Computed values

Calculations on orthorhombic TiBrClI2 (space group Cmmm, #65) (2/2 superlattice) with rev-vdW-DF2 yield an average volume per atom of 30.9 Å³/atom.
With PBEsol, we obtain for orthorhombic Hf2ZrN (space group Cmmm, #65) an average volume per atom of 17.2 Å³/atom.
Calculations on cubic Rb2ZrI6 (space group Fm-3m, #225) with PET-OMat-S (machine-learned potential) yield an average volume per atom of 46.4 Å³/atom.
With PBEsol, we obtain for trigonal ZnCdC2N4 (space group P-3m1, #164) (3/3 superlattice) an average volume per atom of 11.8 Å³/atom.
With r2SCAN, we obtain for ScCu2Al3 (space group P6/mmm) an average volume per atom of 15.6 Å³/atom.
With SOGGA, we obtain for rhombohedral Ti2Co3Ir3 (space group R-3m, #166) (2/2 superlattice) an average volume per atom of 12.7 Å³/atom.
Calculations on orthorhombic TiCoB3 (space group Cmcm, #63) with r²SCAN+rVV10 yield an average volume per atom of 8.1 Å³/atom.
With PET-MAD-S 1.6 (machine-learned potential), we obtain for Hf2TaNbSi2 (space group Pma2) (1 + 1 superlattice) an average volume per atom of 17.2 Å³/atom.
Calculations on trigonal ZrTiMo2Mg2C2 (space group P3m1, #156) (1/1 superlattice) with r2SCAN yield an average volume per atom of 15.6 Å³/atom.
With PBEsol, we obtain for tetragonal Sc2Ag2Cu2InGa (space group P-4m2, #115) (2/2 superlattice) an average volume per atom of 16.5 Å³/atom.
Calculations on zinc-blende ZnS (space group F-43m, #216) with PBEsol+D3(BJ) yield an average volume per atom of 18.7 Å³/atom. In experiments on it, the volume is 19.09 Å³/atom (diffraction).
With MACE-MPA-0+D3(BJ) (machine-learned potential), we obtain for triclinic BaSr2TeSeS (space group P1, #1) (2/2 superlattice) an average volume per atom of 33.2 Å³/atom.
With MACE-MPA-0 (machine-learned potential), we obtain for orthorhombic Zr2SnPt (space group Amm2, #38) (3/3 superlattice) an average volume per atom of 21.4 Å³/atom.
Calculations on monoclinic CoPdPt6Si2Ge2 (space group Pm, #6) (1/1 superlattice) with PET-OMat-S (machine-learned potential) yield an average volume per atom of 15.0 Å³/atom.
With PBEsol, we obtain for trigonal MgYCuAsP (space group P3m1, #156) (1/1 superlattice) an average volume per atom of 19.2 Å³/atom.
With PBEsol, we obtain for tetragonal Y4CdPdAg2 (space group P4/mmm, #123) (1/1 superlattice) an average volume per atom of 22.9 Å³/atom.
With SCAN, we obtain for Ca2ZnCdP2 (space group Cm) (1 + 1 superlattice) an average volume per atom of 22.4 Å³/atom.
With HSE06, we obtain for Ti2Al3Pt3 (space group R-3m) (2 + 2 superlattice) an average volume per atom of 15.1 Å³/atom.
Calculations on orthorhombic CoAgCu4 (space group Amm2, #38) (1/1 superlattice) with MACE-MPA-0 (machine-learned potential) yield an average volume per atom of 12.9 Å³/atom.
With PET-OMAD-S+D3(BJ) (machine-learned potential), we obtain for K2Rh2SeS3 (space group Cm) an average volume per atom of 19.6 Å³/atom.
With SevenNet-l3i5 (machine-learned potential), we obtain for monoclinic Mg2YLuAu4Zn4 (space group P2/c, #13) (2/2 superlattice) an average volume per atom of 19.5 Å³/atom.
Calculations on orthorhombic Ti3GeN (space group Cmcm, #63) with r2SCAN yield an average volume per atom of 13.4 Å³/atom.
With r2SCAN, we obtain for monoclinic TaVPd (space group P2_1/m, #11) (2/2 superlattice) an average volume per atom of 15.5 Å³/atom.
Calculations on orthorhombic Ag5Pd5Sn2 (space group Pmmm, #47) (1/1 superlattice) with LAK yield an average volume per atom of 18.4 Å³/atom.
With r2SCAN, we obtain for trigonal Zn2CrWN4 (space group P3m1, #156) (1/1 superlattice) an average volume per atom of 10.0 Å³/atom.
With PBEsol, we obtain for monoclinic ScTi2Co (space group P2_1/m, #11) an average volume per atom of 16.4 Å³/atom.
With r²SCAN+rVV10, we obtain for orthorhombic SrLaCo (space group Cmcm, #63) an average volume per atom of 32.6 Å³/atom.
Calculations on orthorhombic ZrSnO4 (space group Cmmm, #65) (1/1 superlattice) with rigid-ion Morse (force field) yield an average volume per atom of 12.4 Å³/atom.
With PBEsol+D3(BJ), we obtain for rhombohedral CaAsH (space group R3m, #160) an average volume per atom of 17.4 Å³/atom.
Calculations on trigonal CsRbZn2SbP (space group P3m1, #156) (1/1 superlattice) with PET-OMat-S (machine-learned potential) yield an average volume per atom of 32.4 Å³/atom.
Calculations on orthorhombic Ba2CuO3 (space group Immm, #71) with PBEsol yield an average volume per atom of 16.5 Å³/atom.
With PET-OMat-S (machine-learned potential), we obtain for tetragonal WMoRuRh (space group P4/mmm, #123) (4/4 superlattice) an average volume per atom of 14.9 Å³/atom.